Computed values

formula  symmetry  case  functional  result  experiment
In3Al2Sb5 (indium aluminum antimonide)  C2, no. 5  -  MACE-MPA-0 (machine-learned potential)  cell volume per atom 33.4 Å3/atom  -
SrHF (strontium hydride fluoride)  F-43m, no. 216  -  HSE06@PBE  calculated energy band gap 5.84 eV  -
In2GaAlSb4 (indium gallium aluminum antimonide)  I-4, no. 82  -  DFT-PBEsol  ΔH_f -0.10 eV atom⁻¹  -
ZrTi2O6 (zirconium titanium oxide)  C2, no. 5  -  DFT-PBEsol  static k value 7.0  -
B4P2AsSb  Pmm2, no. 25  uniaxial [001] strain of +1%  DFT-PBEsol  strain energy 1.024 meV per atom; uniaxial tensile stress (negative in compression) 2.505 GPa  -
Sr2HfTiO6 (strontium hafnium titanium oxide)  P4/mmm, no. 123  ordered P4/mmm structure with 67% unlike-atom pairs  PET-OMat-S (machine-learned potential)  relative energy vs. Fm-3m ordering 8.290 meV per atom  -
CuGaSe2 (copper gallium diselenide)  P3m1, no. 156  -  PET-OMat-S (machine-learned potential)  ΔH_f -0.40 eV atom⁻¹  CuGaSe2 (I-42d): formation enthalpy = -316.6 kJ/mol
Fe-Co-Ni compound FeCoNi2  Pmm2, no. 25  (100)-plane biaxial strain: -1.2%  DFT-PBEsol  magnetization M 1.37 μB/atom  -
Re (rhenium)  P6_3/mmc, no. 194  -  DFT-PBE  cell volume per atom 14.9 Å3/atom  -
Al3As2Sb  P3m1, no. 156  uniaxial [0001] strain of +0.75%  DFT-PBEsol  length of lattice vector a 4.124 Å; cell length c 10.21 Å; calculated density 3.891 g/cc; mean nearest-neighbour (NN) spacing 2.499 Å; d_min(As–first shell) 2.470 Å; d_max from As to its first coordination shell 2.506 Å  -
beta-indium monoselenide  P6_3/mmc, no. 194  at 1.5 GPa  PBE+D3(BJ)  length of lattice vector a 3.970 Å; cell length c 16.36 Å; calculated density 5.766 g/cc; mean nearest-neighbour (NN) spacing 2.636 Å; d_min(Se–first shell) 2.636 Å; d_max from Se to its first coordination shell 2.636 Å  InSe (beta polytype, hexagonal, P63/mmc) at ambient pressure: a = 4.005, c = 16.66 Å (single crystal, X-ray diffraction); InSe (hexagonal, P63/mmc) at ambient pressure: density = 5.55 g/cm³
PbSiCSn  R3m, no. 160  -  rev-vdW-DF2  calculated energy band gap 0.00 eV  -